Simulation summary

HSE06 gives MgB2C2 [Pnnm] a calculated energy gap of 2.25 eV.

HSE06 gives CuMgBeAlS4 [I-4] a calculated energy gap of 3.50 eV.

HSE06 predicts that InNbN2 [P63/mmc] has a calculated energy gap of 0.55 eV.

HSE06 gives CdZnO2 [Pna21] a calculated energy gap of 1.61 eV.

HSE06 predicts that triclinic BiGe2O6Tl [P-1] has a calculated energy gap of 3.85 eV.

HSE06 predicts that trigonal Ga3Ge2O14SbSr3 [P321] has a calculated energy gap of 5.05 eV.

HSE06 predicts that hexagonal P2Si2W [P6_3/mmc] has a calculated energy gap of 0.56 eV.

HSE06 gives monoclinic P15S2 [P2_1/c] a calculated energy gap of 1.36 eV.

r2SCAN predicts that monoclinic MnPt4 [C2/m] has a calculated energy gap of 0.00 eV.

DD-r2SCANH with spin-orbit coupling gives Y8MgCd3Se16 [P-4m2] a calculated energy gap of 1.96 eV.

HSE06 gives LSO (Lu2O5Si) a calculated energy gap of 6.21 eV. In the lab, it shows an optical gap of 6.6 eV (8 K).

HSEsol gives cubic BKMgO3 [P2_13] a calculated energy gap of 6.24 eV.

HSE06 predicts that orthorhombic BeMg2Te3 [Cmc2_1] has a calculated energy gap of 3.47 eV.

r2SCAN predicts that orthorhombic BaBe2O3 [Cmcm] has a calculated energy gap of 3.98 eV.

DD-r2SCANH with spin-orbit coupling gives orthorhombic Hf2O10Sn3 [Cmmm] a calculated energy gap of 4.42 eV.

r2SCANh gives triclinic Ba31N32NaPTi7 [P1] a calculated energy gap of 1.67 eV.

HSE06 predicts that triclinic CdCu2Ge3S8 [P1] has a calculated energy gap of 1.91 eV.

r2SCAN gives rhombohedral Ac6O12Ta [R-3] a calculated energy gap of 0.00 eV.

an optimally tuned hybrid with spin-orbit coupling predicts that trigonal Cl6In8S5Se [P31m] has a calculated energy gap of 3.06 eV.

HSE06 gives trigonal Al38N39V [P31m] a calculated energy gap of 2.44 eV.

HSEsol predicts that LuSc22MoSe24S24 [P1] has a calculated energy gap of 1.34 eV.

HSE06 gives polar orthorhombic O2Zr a calculated energy gap of 5.50 eV. When O2Zr (phase not stated) is measured, the band gap is 5.8 eV (gate oxide).

HSE06 predicts that V2O5 [P4/n] has a calculated energy gap of 2.56 eV. When V2O5 (orthorhombic layered (Pmmn)) is measured, the optical gap is 2.3 eV (single crystal, 300 K, transmission EELS).

HSE06 predicts that Si2O3Cl2 [R-3] has a calculated energy gap of 7.46 eV.